According to DFT-r2SCAN, zinc-blende GeC (space group F-43m) has a density of 5.886 g/cm³, a mean distance to the nearest neighbour of 1.979 Å, a lattice constant a of 4.571 Å and a shortest distance from Ge to another atom of 1.979 Å.

According to DFT-PBEsol, rutile-type WO2 has a density of 10.86 g/cm³, a mean distance to the nearest neighbour of 1.968 Å, a lattice constant a of 4.967 Å, a lattice constant c of 2.677 Å and a mean distance from the W site to its 6 nearest neighbours of 2.018 Å. In experiments on WO2 (MoO2 type, monoclinic, P21/c), the density is 10.82 g/cm³ (X-ray).

According to DFT-PBE, SiC (space group P3m1) has a density of 3.117 g/cm³, a mean distance to the nearest neighbour of 1.797 Å, a lattice constant a of 2.798 Å, a lattice constant c of 9.450 Å and a mean distance from the C site to its 4 nearest neighbours of 1.768 Å. Measurements on SiC (α, P63mc) find a density of 3.18 g/cm³ (single crystal, whisker).

According to DFT-PBE, TiWAl2 (space group I4/mmm) has a density of 7.592 g/cm³, a mean distance to the nearest neighbour of 2.757 Å, a lattice constant a of 3.899 Å, a lattice constant c of 8.222 Å and a mean distance from the W site to its 12 nearest neighbours of 2.807 Å.

At the DFT-r2SCAN level, NbN (space group P6_3mc) shows a density of 6.766 g/cm³, a mean distance to the nearest neighbour of 1.973 Å, a lattice constant a of 3.175 Å, a lattice constant c of 6.011 Å and a shortest distance from Nb to another atom of 1.973 Å. Measurements on NbN (cubic, Fm-3m) find a density of 8.47 g/cm³ (298 K).

According to DFT-PBE, SmPdGa3 (space group I-4m2) has a density of 7.820 g/cm³, a mean distance to the nearest neighbour of 2.698 Å, a lattice constant a of 4.274 Å, a lattice constant c of 10.83 Å and a mean distance from the Pd site to its 4 nearest neighbours of 2.579 Å.

According to DFT-PBE, LiNbF6 (space group R-3) has a density of 2.884 g/cm³, a mean distance to the nearest neighbour of 1.933 Å, a lattice constant a of 5.572 Å, a lattice constant c of 13.74 Å and a mean distance from the Nb site to its 6 nearest neighbours of 1.916 Å. Experiment gives it a = 5.318, c = 13.586 Å (299 K, synchrotron powder XRD).

According to DFT-PBEsol, KMnSb (space group P4/nmm) has a density of 4.374 g/cm³, a mean distance to the nearest neighbour of 2.951 Å, a lattice constant a of 4.488 Å, a lattice constant c of 8.134 Å and a mean distance from the K site to its 18 nearest neighbours of 3.909 Å. Experiment gives it a = 4.648 Å (295 K, neutron powder diffraction).

At the DFT-r2SCAN level, Nb3VWC5 (space group R3m) shows a density of 8.961 g/cm³, a mean distance to the nearest neighbour of 2.182 Å, a lattice constant a of 3.115 Å, a lattice constant c of 37.94 Å and a mean distance from the Nb site to its 6 nearest neighbours of 2.225 Å.

At the DFT-PBEsol level, ordered In0.25Ga0.5Sc0.25N (space group P-42m) shows a density of 5.660 g/cm³, a mean distance to the nearest neighbour of 2.007 Å, a lattice constant a of 4.661 Å, a lattice constant c of 4.798 Å and a mean distance from the Sc site to its 4 nearest neighbours of 2.076 Å.

According to DFT-PBEsol, SnGe4C (space group C2) has a density of 6.254 g/cm³, a mean distance to the nearest neighbour of 2.145 Å, a lattice constant a of 8.228 Å, a lattice constant b of 8.088 Å, a lattice constant c of 6.723 Å and a β of the conventional cell of 90.31 °.

At the rev-vdW-DF2 level, Ge2Ga2S5 (space group P-3m1) shows a density of 4.252 g/cm³, a mean distance to the nearest neighbour of 2.524 Å, a lattice constant a of 3.659 Å, a lattice constant c of 14.99 Å and a mean distance from the S site to its first shell of neighbours of 2.598 Å.

According to DFT-PBEsol, LuTaO4 (space group Cmmm) has a density of 9.254 g/cm³, a mean distance to the nearest neighbour of 2.012 Å and a lattice constant c of 3.177 Å. Experimentally, LuTaO4 (phase not stated) has a density of 9.75 g/cm³.

At the DFT-PBEsol level, Ca2ScMnBi4 (space group P-4m2) shows a density of 7.636 g/cm³, a mean distance to the nearest neighbour of 3.078 Å, a lattice constant a of 4.478 Å, a lattice constant c of 11.02 Å and a mean distance from the Sc site to its 8 nearest neighbours of 3.029 Å.

At the DFT-r2SCAN level, Hf4CN3 (space group I4/mmm) shows a density of 13.60 g/cm³ and a mean distance to the nearest neighbour of 2.254 Å.

At the DFT (LDA) level, TiO2 (space group Fd-3m) shows a density of 1.869 g/cm³, a mean distance to the nearest neighbour of 1.793 Å, a lattice constant a of 8.280 Å and a mean distance from the Ti site to its 4 nearest neighbours of 1.793 Å. Measurements on TiO2 (rutile, P42/mnm) find a density of 4.2 g/cm³ (293 K).

At the DFT-PBE level, ordered AlP0.5As0.5 (space group R3m) shows a density of 2.987 g/cm³, a mean distance to the nearest neighbour of 2.412 Å, a lattice constant a of 3.975 Å, a lattice constant c of 19.48 Å and a mean distance from the As site to its 4 nearest neighbours of 2.460 Å.

According to DFT-PBE, rocksalt LaBi has a density of 7.838 g/cm³, a mean distance to the nearest neighbour of 3.328 Å, a lattice constant a of 6.656 Å and a mean distance from the Bi site to its 6 nearest neighbours of 3.328 Å. As measured, it has a = 6.58 Å (NaCl type).

According to DFT-PBEsol, ordered Al0.8Ga0.2N (space group R-3m) has a density of 4.836 g/cm³, a mean distance to the nearest neighbour of 2.034 Å, a lattice constant a of 2.886 Å, a lattice constant c of 35.37 Å and a mean distance from the Al site to its 6 nearest neighbours of 2.031 Å.

At the DFT-PBEsol level, MgCd4O5 (space group I-4m2) shows a density of 6.002 g/cm³, a mean distance to the nearest neighbour of 2.135 Å, a lattice constant a of 3.502 Å, a lattice constant c of 24.99 Å and a mean distance from the Cd site to its 4 nearest neighbours of 2.193 Å.

At the DFT-PBEsol level, Pt4Ni4Ge3V5 (space group Pm) shows a density of 11.75 g/cm³, a mean distance to the nearest neighbour of 2.481 Å, a lattice constant a of 4.674 Å, a lattice constant b of 4.270 Å, a lattice constant c of 10.56 Å and a β of the conventional cell of 94.53 °.

At the DFT-r2SCAN level, rocksalt RbBr (space group Fm-3m) shows a density of 3.305 g/cm³, a mean distance to the nearest neighbour of 3.463 Å, a lattice constant a of 6.927 Å and a mean distance from the Rb site to its 6 nearest neighbours of 3.463 Å. Experiment gives RbBr (Fm-3m) a density of 3.349 g/cm³ (single crystal, 300 K) and a = 6.84 Å (rock-salt).

According to DFT-PBE, Sr2SnTiO6 (space group Pmm2) has a density of 5.533 g/cm³, a mean distance to the nearest neighbour of 2.104 Å, a lattice constant a of 4.027 Å, a lattice constant b of 8.002 Å, a lattice constant c of 4.077 Å and a mean distance from the Sn site to its 6 nearest neighbours of 2.043 Å.

According to DFT-PBEsol, ordered Mg0.5Cd0.5S0.625Se0.375 (space group R3m) has a density of 3.923 g/cm³, a mean distance to the nearest neighbour of 2.504 Å, a lattice constant a of 4.140 Å, a lattice constant c of 80.76 Å and a mean distance from the Cd site to its 4 nearest neighbours of 2.550 Å.